Computed values

r²SCAN+rVV10 predicts that Mg2Zn3S2Te3 in R3m has an E_form of -0.9 eV/atom.
SCAN gives Zr4CuGa in I422, No. 97 (remark: doubtful: it includes the strain energy of another functional's geometry) an E_form of -0.4 eV/atom.
PET-OMat-S (machine-learned potential) predicts that Al2Ga2NAs3 in Pmm2, No. 25 has an E_form of -0.3 eV/atom.
DFT (PBEsol) predicts that HfTa2C3 in P-3m1, No. 164 has an E_form of -0.5 eV/atom.
DFT (PBEsol) predicts that Lu2B in Fm-3m has an E_form of 0.0 eV/atom.
PET-OMAD-S (machine-learned potential) predicts that BeHg4Se5 in I-4, No. 82 has an E_form of -0.3 eV/atom.
HSE06 hybrid DFT predicts that ZrNbCSi in P-3m1, No. 164 has an E_form of -0.8 eV/atom.
DFT (PBEsol) gives Cs2MgI3Cl in Immm, No. 71 an E_form of -1.6 eV/atom.
DFT (PBEsol) predicts that Ti4PtAg in P4/mmm, No. 123 has an E_form of -0.4 eV/atom.
HSE06 hybrid DFT gives YSc2GaC in P4/mmm, No. 123 (remark: doubtful: it includes the strain energy of another functional's geometry) an E_form of -0.7 eV/atom.
SevenNet-0 (machine-learned potential) predicts that LaHgAsO in P4/nmm, No. 129 has an E_form of -1.7 eV/atom.
revTPSS gives Zr2MgIn in Cmmm an E_form of -0.2 eV/atom.
TM gives VHfTaC3 in P-3m1, No. 164 (remark: doubtful: it includes the strain energy of another functional's geometry) an E_form of -0.8 eV/atom.
MS-PBEl gives WMoC2 in P-6, No. 174 an E_form of 0.2 eV/atom.
RPA@r²SCAN predicts that CaPt3Al2 in P6/mmm, No. 191 has an E_form of -1.0 eV/atom.
vdW-DF-C09 predicts that PbCdSe2 in P-4m2 has an E_form of -0.4 eV/atom.
MACE-MPA-0 (machine-learned potential) gives Cu3CdZn2O6 in P3m1, No. 156 an E_form of -1.0 eV/atom.
DFT (PBEsol) gives MgZnSn in F-43m, No. 216 an E_form of -0.1 eV/atom.
rVV10 gives ScInSb2S6 in R3m an E_form of -0.8 eV/atom.
HSE06 hybrid DFT gives NaGeSb in P63mc an E_form of -0.2 eV/atom.
rVV10 gives MgLa2TiO6 in C2/m, No. 12 (remark: doubtful: it includes the strain energy of another functional's geometry) an E_form of -3.5 eV/atom.
optB88-vdW gives Li2YScI8 in C2/m, No. 12 an E_form of -1.7 eV/atom.
r2SCAN meta-GGA predicts that La2Fe2Al2C in C2/m has an E_form of -0.2 eV/atom.
vdW-DF-cx predicts that ScAl2Si2 in P-3m1, No. 164 (remark: doubtful: it includes the strain energy of another functional's geometry) has an E_form of -0.3 eV/atom.
SevenNet-l3i5 (machine-learned potential) predicts that SrAg4 in I4/mmm, No. 139 has an E_form of -0.2 eV/atom.
HSE06 hybrid DFT predicts that V6GeSi in Pm-3, No. 200 (remark: doubtful: it includes the strain energy of another functional's geometry) has an E_form of -0.5 eV/atom.
optB88-vdW predicts that cubic Zr2C in Fd-3m, No. 227 (remark: doubtful: it includes the strain energy of another functional's geometry) has an E_form of -0.7 eV/atom.
TPSS predicts that RuRh3Al4 in Pmmm, No. 47 has an E_form of -1.0 eV/atom.
r2SCAN meta-GGA predicts that GaAl7Sb8 in P3m1, No. 156 has an E_form of -0.3 eV/atom.
HSE06+D3(BJ) gives NaNCO in Cmcm, No. 63 an E_form of -0.2 eV/atom.
r2SCAN meta-GGA gives TiIr4Al5 in P4/mmm, No. 123 an E_form of -0.9 eV/atom.
PBEsol+D3(BJ) gives TeO2 in Aea2, No. 41 (remark: doubtful: it relaxed to a cell whose proportions differ from the given one's by over 8%) an E_form of -0.9 eV/atom. Measurements on TeO2 (P41212) find a formation enthalpy of -322.7 kJ/mol.